DFT results

At the r²SCAN+D3(BJ) level, S$_6$Sb$_8$Se$_5$Te (Pm) shows a mean atomic volume of 26.5 Å^3/atom.

At the HSE06@PBE level, AlGa$_5$N$_6$ (P31m) shows a calculated band gap E$_g$ of 3.34 eV.

According to PET-MAD-S 1.6 (machine-learned potential), a Br-on-Te substitution ($\mathrm{Br_{Te}}$) in a sheet of ordered InTe$_{0.5}$Se$_{0.5}$ (1 of 9 replaced) has a substitution energy E$_{sub}$ of -0.36 eV.

According to revPBE, the neutral Sc vacancy ($\mathrm{V_{Sc}}$) (site 1 of 3) in AlInN$_8$Sc$_6$ (Pmmm) (32-atom simulation cell, with respect to the elemental phases) (remark: doubtful: it includes the strain energy of another functional's geometry) has an E$_f$ of 8.52 eV.

According to r²SCAN+D3(BJ), As substituting for C (site 3 of 10) in TiSiC2 (Cm) (1 in 20) has a total magnetic moment per cell of 1 μB and a highest spin moment of any atom of 0.110 μB.

According to GGA-PBEsol, NiO2 (I4/m) has a lattice constant a of 9.414 Å, a c lattice constant of 2.815 Å, a mass density of 4.830 g/cc, a mean NN distance of 1.843 Å and a separation of the closest pair of atoms of 1.827 Å.

According to GGA-PBEsol, rutile-type silicon dioxide (100) (slab thickness = 6.3 Å) has an E$_{surf}$ of 1.34 J/m². As measured, SiO2 (amorphous, fused silica) has a mean surface energy of 0.3 J/m² (approximate, solid-vapour).

At the SevenNet-l3i5 (machine-learned potential) level, HfO$_8$TiV$_2$ (Pm) shows a compression modulus of 99 GPa.

According to GGA-PBE, CdMgO$_5$Zn$_3$ (Cm) has a mean atomic volume of 13.2 Å^3/atom.

At the rev-vdW-DF2 level, a sheet of MnPSe3 (C2/m) (1 layer) shows a cleaving energy of 0.30 J/m².

At the GGA-PBEsol level, the (11-20) surface of MnFeNi (P3m1) (4.9 Å film) (remark: doubtful) shows a DOS within ~0.2 eV of E$_F$ of 1.750 states/eV per atom.

According to PET-OMat-S (machine-learned potential), layered hexagonal aluminum nitride (0001) (P6$_3$/mmc) (slab thickness = 10.5 Å) has an E$_{surf}$ of 0.75 J/m².

According to MACE-MPA-0 (machine-learned potential), Cl substituting for Te in Cd3ZnSe3Te (P3m1) (1 in 4) has a substitution energy E$_{sub}$ of -0.15 eV.

According to PW91, P$_2$Pb$_2$S$_7$ (001) (C2) (slab thickness = 14.6 Å) (remark: doubtful: it includes the strain energy of another functional's geometry) has an E$_{surf}$ of 0.12 J/m².

At the SevenNet-0 (machine-learned potential) level, the (11-20) surface of Al2CTe (R3m) (5.5 Å film) shows an E$_{surf}$ of 0.56 J/m².

At the GGA-PBE level, ordered PbSe$_{0.5}$Te$_{0.5}$ (11$\bar{2}$0) (R$\bar{3}$m) (slab thickness = 4.5 Å) shows a calculated band gap E$_g$ of 1.30 eV. Experiment gives bulk PbSe0.5Te0.5 (alloy, Fm-3m) a band gap of 0.3 eV (300 K, optical gap).

At the GGA-PBEsol level, Se substituting for Te in a sheet of MoTe2 (1 in 24) shows an E$_{vac}$ − E$_{CBM}$ of 3.75 eV.

At the HSE06 hybrid DFT level, a Sb-on-Si substitution ($\mathrm{Sb_{Si}}$) in Mg$_2$O$_6$SiSn (R3) (1 of 4 replaced) shows a calculated widest band gap in the vicinity of the Fermi level of 3.292 eV, a calculated energy of the lowest unoccupied state relative to the highest occupied state of 0.846 eV, a total magnetic moment per cell of 0.988 μB and a highest spin moment of any atom of 0.262 μB.

At the PBEsol+D3(BJ) level, AlIn$_2$P$_3$ (Cc) (remark: doubtful: it includes the strain energy of another functional's geometry) shows a formation enthalpy of -0.27 eV per atom.

According to GGA-PBEsol, a N-on-O substitution ($\mathrm{N_{O}}$) (site 4 of 4) in zinc metasilicate (Imm2) (1 of 18 replaced) has a total magnetic moment per cell of 1 μB.

At the r2SCAN meta-GGA level, a neutral native C interstitial ($\mathrm{C_{i}}$) in C$_5$Si (P3m1) (in-plane biaxial strain of +0.75%, (0001) orientation (pseudocubic {111}), 54-atom simulation cell) (remark: doubtful) shows a calculated widest band gap in the vicinity of the Fermi level of 0.514 eV.

At the r2SCAN meta-GGA level, CHf$_3$N$_2$ (001) (Immm) (slab thickness = 14.5 Å) shows a DOS within ~0.2 eV of E$_F$ of 0.335 states/eV per atom.

According to WC, AgCa (Cmcm) has a DOS within ~0.2 eV of E$_F$ of 0.577 states/eV per atom and a mean Fermi velocity ⟨v$_F$⟩ of 5.381 10⁵ m/s.

According to LAK, a neutral F vacancy in Tl2SiF6 (Fm-3m) (36-atom cell) has a calculated widest band gap in the vicinity of the Fermi level of 3.709 eV and a calculated energy of the lowest unoccupied state relative to the highest occupied state of 0.781 eV.

According to DFT-LDA, scheelite-type INaO$_4$ (001) (slab thickness = 5.7 Å) has an E$_{vac}$ − E$_{CBM}$ of 6.21 eV.

At the DFT-LDA level, a neutral C-on-Mo antisite (site 1 of 2) in MoSi2C3 (P3m1) (48-atom cell, from the pure elements) (remark: doubtful: it includes the strain energy of another functional's geometry) shows an E$_f$ of 2.72 eV.

At the HSE06@PBE level, monoclinic AlGaO$_3$ (100) (slab thickness = 5.9 Å) shows an E$_{vac}$ − E$_{CBM}$ of 3.55 eV.

According to r²SCAN+rVV10, a Sn-on-Bi substitution ($\mathrm{Sn_{Bi}}$) in BiNa$_3$O$_4$ (P2/c) (1 of 4 replaced) (remark: doubtful: it includes the strain energy of another functional's geometry) has a substitution energy E$_{sub}$ of -0.94 eV.

According to MACE-MPA-0 (machine-learned potential), the neutral S vacancy ($\mathrm{V_{S}}$) (site 2 of 3) in ordered GeS$_{1.75}$Se$_{0.25}$ (R3m) (24-atom simulation cell, with respect to the elemental phases) has an E$_f$ of 0.63 eV.

At the PBE+D3(BJ) level, a sheet of 1T-PtSe2 (P-3m1) (3 layers) shows a total density of states (TDOS) at E$_F$ of 0.158 states/eV per atom.

At the r²SCAN+SOC level, ordered Sn$_{0.5}$Ge$_{0.5}$ (10$\bar{1}$0) (P6$_3$/mmc) (slab thickness = 10.1 Å) (remark: doubtful: it includes the strain energy of another functional's geometry) shows an E$_{surf}$ of 0.43 J/m².

According to GGA-PBEsol, Al$_3$CoCu (P3m1) has a lattice constant a of 4.047 Å, a c lattice constant of 4.902 Å, a mass density of 4.859 g/cc, a mean NN distance of 2.414 Å and a separation of the closest pair of atoms of 2.380 Å.